- LaCu2Sn2 (space group P4/nmm), (100) surface, 8.9 Å film: PET-OMat-S (machine-learned potential) γ_surf 0.86 J/m2
- zinc-blende InSb (space group F-43m), neutral In-on-Sb antisite, 32-atom cell, Sb-rich: PET-OMat-S (machine-learned potential) defect formation energy 1.47 eV
- FeCoNi (space group I4mm), Zn_Fe center, on 1 of 9 sublattice sites: PET-OMat-S (machine-learned potential) substitution energy E_sub -0.09 eV
- Ba4Si3GeO12 (space group P1): rigid-ion Morse (force field) Hill shear modulus 19.95 GPa, modulus of elasticity (Hill average) 50.99 GPa, highest zone-center phonon frequency of the computed cell 965.0 cm-1, alloy formation enthalpy from the P212121 parent compounds BaGeO3 and BaSiO3 1.500 meV atom⁻¹, VRH Poisson's ratio 0.278, longitudinal acoustic velocity (polycrystalline average) 3.819 km s⁻¹
- Ge2PBr, freestanding sheet: PBE electron affinity 3.91 eV
- In3Ga2As5 (11-20) surface (space group Cm), film 4.2 angstroms in thickness: r2SCAN avg. NN distance r_NN 2.479 Å, film thickness (nucleus to nucleus) 2.819 Å, smallest interatomic separation 2.394 Å
- Cr2ICl2Br3, freestanding sheet: HSE06 E_vac − E_VBM 7.45 eV
- CdZnO2 (11-20) surface (space group P3m1), film 10.1 angstroms in thickness: r2SCAN E_vac − E_VBM 5.79 eV
- Ta2VN3 (space group P-6), Nb_Ta center (6-fold site), 25% Nb doping, -2.25% biaxial strain in the (0001) plane: PBE (remark: doubtful) electronic density of states near the Fermi level (within about 0.4 eV) 0.206 states/eV per atom
- alpha-quartz SiO2 (10-10) surface, film 7.2 angstroms in thickness: MACE-MPA-0 (machine-learned potential) γ_surf 2.28 J/m2; vs experiment: surface energy = 1.03 J/m² (quartz, (10-10) face)
- CsFeS2 (space group Imm2): vdW-DF-C09 largest atomic spin magnetic moment 2.941 μ_B
- Ta3CN2 (space group Amm2): PBE ΔE_f -0.91 eV/atom
- monoclinic HfO2 (space group P21/c), (001) surface, 5.2 Å film: PBE electron affinity 2.70 eV; vs experiment: HfO2 (phase not stated): electron affinity = 2.5 eV
- β-Si3N4, Si_i^{0} center, supercell size: 28 atoms: RPBE calculated max. energy gap near E_F 1.827 eV, calculated gap between the highest occupied and lowest unoccupied levels 1.021 eV; vs experiment: undoped Si3N4 (amorphous): band gap = 5.0 eV (approximate value)
- AlB3N4, freestanding sheet: PBEsol electron affinity 1.48 eV
- Cu, (0001) film, about 15 Å thick, with Au for the outermost Cu: PBE avg. NN distance r_NN 2.564 Å, thickness d from the bottommost to the topmost atom 13.28 Å, substituent–host nearest-neighbor distance in the film 2.881 Å
- ordoñezite (ZnSb2O6), (001) face, film 18.7 angstroms in thickness: PBE+D3(BJ) E_vac − E_VBM 6.84 eV
- GaAlAs2 (space group P3m1), Sn_As center (site 1 of 6), on 1 of 18 sublattice sites: r2SCAN a 4.011 Å, lattice parameter c 19.98 Å, mean dopant-site bond length (CN = 4) 2.614 Å, change in average atomic volume 1.571 %
- Sn2SiGe7 (space group Cm), V_Ge^{0} center (site 7 of 7), supercell size: 30 atoms: PBEsol electronic density of states near the Fermi level (within about 0.4 eV) 0.252 states/eV per atom
- Sr8H8Br7Cl (space group C2/m), intermediate pair configuration: r2SCAN closest separation of the Cl atom pair 5.727 Å
- In8P3NAs4 (space group R3m): PET-OMAD-S (machine-learned potential) V/N 25.4 Å3/atom
- NiSi (space group Pmmn): PBEsol ΔE_f -0.55 eV/atom; vs experiment: NiSi (Pnma): formation enthalpy = -89.6 kJ/mol (298 K)
- PbTiO3 (space group R3m): PBEsol V/N 12.3 Å3/atom; vs experiment: PbTiO3 (P4mm): volume = 12.68 Å³/atom (298 K, diffraction)
- Bi4Sb2Te9 (space group C2/m), freestanding sheet, number of layers: 2: LDA E_vac − E_VBM 5.21 eV
- Th2Ga (space group I4/mcm), V_Ga^{0} center, in the thorium-rich limit, using a cell of 24 atoms: r2SCAN+D3(BJ)-ATM+SOC (remark: doubtful: it includes the strain energy of another functional's geometry) defect formation energy 0.87 eV
- B1 ScN (001) surface, film 8.9 angstroms in thickness: PBE electron affinity 3.48 eV
- CoAg (space group R-3m): WC electronic density of states near the Fermi level (within about 0.2 eV) 1.084 states/eV per atom, average Fermi velocity 3.275 10⁵ m/s, spin polarization near the Fermi level -74.02 %, largest atomic spin magnetic moment 1.811 μ_B
- V4MoWO16 (space group C2): LDA ΔE_f -2.47 eV/atom
- TaRu3 (space group Pm-3m), (111) surface, 4.5 Å film: r2SCAN γ_surf 2.42 J/m2
- Sn4GeCSi10 (space group Cm): r2SCAN electronic density of states near the Fermi level (within about 0.4 eV) 0.168 states/eV per atom
- CuGaAl4O8 (space group F-43m), In_Al center, on 1 of 8 sublattice sites: LDA a 8.112 Å, mean dopant-site bond length (CN = 6) 2.124 Å, change in average atomic volume 3.732 %
- B2 AlRu: r2SCAN electronic density of states near the Fermi level (within about 0.2 eV) 0.780 states/eV per atom, average Fermi velocity 5.677 10⁵ m/s